- cubic ZnS, +4.5% shear strain between [110] and [001]: TPSSh calculated minimum vertical band gap 2.922 eV [measured: unstrained ZnS (sphalerite, F-43m): band gap = 3.6 eV]
- GaS (R-3m), -1.5% uniaxial strain along [0001]: GW (G₀W₀@HSE06) calculated minimum vertical band gap 3.067 eV [measured: GaS (3-layer polytype, R-3m): band gap = 2.55 eV (film, room-temperature photoluminescence)]
- MgCaZn3Te5 (Imm2): r2SCAN calculated minimum vertical band gap 1.917 eV
- MgSbSe2I (C2/m), +1.6% uniaxial strain along [100]: HSE06 calculated minimum vertical band gap 1.947 eV